First-principles data

r²SCAN+rVV10 gives FeIn2Se4 (space group I-4) a maximum atom-resolved spin moment of 3.441 Bohr magnetons.

r²SCAN gives Hf substituting for Cu in Cu3Sn (space group P63/mmc) (1 in 18) (remark: doubtful) an energy of substitution of 0.36 eV.

r²SCAN+SOC gives the trigonal C4NbSiTi2 (11-20) surface (space group P3m1) (4.9 Å film) (remark: doubtful: it includes the strain energy of another functional's geometry) a surface formation energy of 2.01 J/m².

PBEsol gives the monoclinic AlF6In2 (010) surface (space group C2/m) (7.2 Å film) a DOS within ~0.2 eV of EF of 0.061 states/eV per atom.

r²SCAN+SOC gives Pt_Pd in hexagonal LaPPd (space group P63/mmc) (1 in 8) (remark: doubtful) a DOS within ~0.4 eV of EF of 0.301 states/eV per atom.

PBEsol gives rhombohedral CoIrNi2Sc4 (space group R-3m) a K0 of 137 GPa.

HSEsol gives the (0001) surface of MoZn3 (space group P63/mmc) (15.5 Å film) an electron work function of 4.60 eV.

HISS gives the (100) surface of Ti5Ge (space group Cmmm) (7.8 Å film) (remark: doubtful: it includes the strain energy of another functional's geometry) a surface formation energy of 1.89 J/m².

PBEsol gives In_Zn in monoclinic Cd3S3SeZn (space group Cm) (1 in 4) an energy of substitution of 1.04 eV.

PBEsol predicts that tetragonal Pb2SSnTe2 (space group I4/mmm) (remark: doubtful: the gap is so narrow that the bands may be crossed or inverted) has a computed bandgap energy of 0.07 eV.

PBEsol gives a sheet of NpSeO5 a maximum atom-resolved spin moment of 0.767 Bohr magnetons.

LDA gives neutral V_Pt (next to 2 S, 2 Se and 2 Te) in triclinic Pt5S4Se3Te3 (space group P1) (30-atom cell) (remark: doubtful: the cell, or its vacuum, may be too small for this result) a DOS within ~0.4 eV of EF of 0.270 states/eV per atom.

HSE06+D3 gives a sheet of rhombohedral InS (indium monosulfide) (space group R-3m) (1 layer) a mean nearest-neighbor separation of 2.518 angstrom, a z_max − z_min of the atomic positions of 5.111 angstrom and an a-axis lattice constant of 3.873 angstrom.

HSE06 gives a neutral Bi vacancy in Cs2AuBi (space group Cmcm) (32-atom cell) (remark: doubtful) a net spin magnetization integrated over the cell of 1 Bohr magnetons.

r²SCAN gives a sheet of rhombohedral SiP (silicon phosphide) (space group R3m) (4 layers) an average electron effective mass of 0.25 mₑ.

SevenNet-0 (machine-learned potential) gives monoclinic B4Mo3V (space group Pm) a G_Hill of 81.18 GPa, a VRH-averaged elastic modulus E of 223.1 GPa, a maximum phonon frequency at Γ (simulation cell) of 619.1 cm^-1, a ΔE_mix vs. Pnma VB and Pnma MoB of 23.73 meV/atom, a Hill-averaged Poisson ratio of 0.374 and a polycrystalline longitudinal sound velocity of 7.184 km s⁻¹.

r²SCAN gives P substituting for S in Pb4SnSSe4 (space group R3m) (1 in 4) (remark: doubtful) an energy of substitution of 1.54 eV.

MACE-MPA-0 (machine-learned potential) predicts that Rh2CoSe6 (space group C2/m) has an enthalpy of formation of -0.38 eV per atom.

r²SCAN gives Sb_Ta in tetragonal NTaW (space group P4/nmm) (1 in 8) (remark: doubtful) an energy of substitution of 5.46 eV.

WC predicts that Ti5Ru4Zn (space group P4/mmm) has a DOS within ~0.4 eV of EF of 0.378 states/eV per atom.

HSE06 gives the (001) surface of LuNbO4 (space group C2/m) (20.2 Å film) a surface formation energy of 1.06 J/m².

HSE12 predicts that neutral V_Ni (site 1 of 3) in orthorhombic Al6CoCu2Ni3 (space group Amm2) (24-atom cell) has a DOS within ~0.4 eV of EF of 0.237 states/eV per atom.

r²SCAN predicts that orthorhombic GaN4PZn2 (space group Pmn21) has an enthalpy of formation of -0.58 eV per atom.

HSE03 predicts that Mo3SiGe5 (space group C2) (remark: doubtful: it includes the strain energy of another functional's geometry) has a ΔE_mix vs. P6222 MoSi2 and P6222 MoGe2 of 14.65 meV/atom.

HSEsol gives the rhombohedral SnY4Zn3 (10-10) surface (space group R-3m) (4.4 Å film) a computed bandgap energy of 0.00 eV.

LDA gives a (001) film of SiTaZr (about 7 Å thick (on the ordered crystal's own axes), with Hf for the outermost Zr) an electron work function of 3.70 eV.

PBEsol+D3(BJ) predicts that neutral Al_i in orthorhombic Al2CaSe4 (space group Cccm) (28-atom cell) (remark: doubtful) has a net spin magnetization integrated over the cell of 0.500 Bohr magnetons and a maximum atom-resolved spin moment of 0.207 Bohr magnetons.

PET-MAD-S 1.6 (machine-learned potential) gives rhombohedral MgPb3S4 (space group R-3m) a K0 of 60 GPa.

HSEsol predicts that the (11-20) surface of PdNi3GeSi (space group P3m1) (5.9 Å film) (remark: doubtful: it includes the strain energy of another functional's geometry) has a surface formation energy of 1.89 J/m².

HSE06 gives orthorhombic Cu2ZnSiS4 (copper zinc silicon sulfide) (space group Pmn21) an a-axis lattice constant of 7.355 angstrom, a b lattice parameter of 6.481 angstrom and a c-axis lattice parameter of 6.151 angstrom. When Cu2ZnSiS4 (Pmn21) is measured, a = 7.437, b = 6.4, c = 6.139 Å (single crystal, 296 K, single-crystal X-ray diffraction, on the paper's own axes).

optB88-vdW predicts that monoclinic HfSe3 (hafnium triselenide) (space group P21/m) has a computed maximum bandgap in the neighbourhood of the Fermi energy of 0.313 eV and a computed energy of the lowest unoccupied state relative to the highest occupied state of 0.313 eV. In experiments on HfSe3 (P21/m), the optical gap is 1.02 eV (ZrSe3 type, diffuse reflectance spectroscopy).

DSH predicts that rhombohedral CrS3Sc (space group R-3) has a computed maximum bandgap in the neighbourhood of the Fermi energy of 1.912 eV, a computed energy of the lowest unoccupied state relative to the highest occupied state of 1.912 eV and a maximum atom-resolved spin moment of 3.156 Bohr magnetons.